With GGA-PBEsol, we obtain for trigonal GaAlNAs [P3m1, trigonal] a volume of 16.5 A^3/atom. With PBE+D3(BJ), we obtain for W2SeS3 [Cm] a volume of 18.0 A^3/atom. With GGA-PBEsol, we obtain for Pb2CGe [R3m] a volume of 21.2 A^3/atom. With GGA-PBEsol, we obtain for orthorhombic TaNb2Al9 [Immm, orthorhombic] a volume of 15.7 A^3/atom. Calculations on monoclinic Cd6TeSSe4 [Cm, monoclinic] with GGA-PBEsol yield a volume of 28.6 A^3/atom. With r²SCAN, we obtain for orthorhombic Cu4Ag2GaSn [Amm2, orthorhombic] a volume of 14.8 A^3/atom. With WC, we obtain for HfZrTi2O8 [Pm] a volume of 17.9 A^3/atom. Calculations on hexagonal MgBC [P-6m2, hexagonal] with PET-OMat-S (machine-learned potential) yield a volume of 8.8 A^3/atom. Calculations on rhombohedral VTaC2 [R-3m, rhombohedral] with GGA-PBE yield a volume of 10.2 A^3/atom. Calculations on rhombohedral C4Si [R-3m, rhombohedral] with non-SCC DFTB+LJ (tight binding) yield a volume of 8.2 A^3/atom. Calculations on In4GaSb3As2 [Cm] with GGA-PBEsol yield a volume of 30.5 A^3/atom. With PET-OMAD-S (machine-learned potential), we obtain for orthorhombic In2Ga [Fmmm, orthorhombic] (remark: doubtful) a volume of 23.1 A^3/atom. Calculations on LaYO3 [C2/m] with r²SCAN yield a volume of 15.0 A^3/atom. Calculations on orthorhombic Ge4Se3Te [Cmc21, orthorhombic] with rev-vdW-DF2 yield a volume of 24.9 A^3/atom. Calculations on orthorhombic Ga3AlSb4 [Amm2, orthorhombic] with DFT-LDA yield a volume of 28.0 A^3/atom. With SevenNet-0 (machine-learned potential), we obtain for CaPbB4C4 [I422] a volume of 11.6 A^3/atom. Calculations on anatase TiO2 [I41/amd, tetragonal] with DFT-LDA yield a volume of 11.0 A^3/atom. When it is measured, the volume is 11.36 Å³/atom (diffraction). With MACE-MPA-0 (machine-learned potential), we obtain for Ti2SiO6 [C2] a volume of 17.3 A^3/atom. Calculations on rhombohedral Hf2TaNbV8 [R3m, rhombohedral] with GGA-PBE yield a volume of 15.8 A^3/atom. With SevenNet-0+D3(BJ) (machine-learned potential), we obtain for ZrTiCl8 [P2] a volume of 25.6 A^3/atom. With rev-vdW-DF2, we obtain for monoclinic CrNbSe4 [P2/m, monoclinic] a volume of 21.1 A^3/atom. With GGA-PBEsol, we obtain for TiNiGa [P-62m] a volume of 13.4 A^3/atom. When it is measured, the volume is 14.08 Å³/atom (diffraction). Calculations on wurtzite InSb [P63mc] with MACE-MPA-0 (machine-learned potential) yield a volume of 36.1 A^3/atom. Measurements on InSb (F-43m) find a volume of 34.12 Å³/atom (diffraction). With GGA-PBEsol, we obtain for hexagonal CoAg [P-6m2, hexagonal] a volume of 13.8 A^3/atom. Calculations on cubic Al3BP4 [P-43m, cubic] with GGA-PBEsol yield a volume of 18.0 A^3/atom. Calculations on Li2AgNbS4 [P-42m] with SCAN yield a volume of 27.4 A^3/atom. With optB88-vdW, we obtain for AlCl3 [C2/m] a volume of 22.1 A^3/atom. Measurements on AlCl3 (C2/m) find a volume of 22.09 Å³/atom (diffraction). Calculations on InGaSb2 [C222] with GGA-PBEsol yield a volume of 24.8 A^3/atom. Calculations on orthorhombic InCl [Cmcm, orthorhombic] with PET-MAD-S 1.6 (machine-learned potential) yield a volume of 29.2 A^3/atom. In the lab, InCl (P213) shows a volume of 29.56 Å³/atom (diffraction). With MACE-MPA-0 (machine-learned potential), we obtain for orthorhombic In2GaAs3 [Imm2, orthorhombic] a volume of 27.7 A^3/atom. With rev-vdW-DF2, we obtain for rhombohedral FePTe3 [R-3, rhombohedral] a volume of 23.2 A^3/atom. With GGA-PBE, we obtain for 3C-SiC [F-43m] a volume of 10.5 A^3/atom. In the lab, SiC (F-43m) shows a volume of 10.35 Å³/atom (diffraction).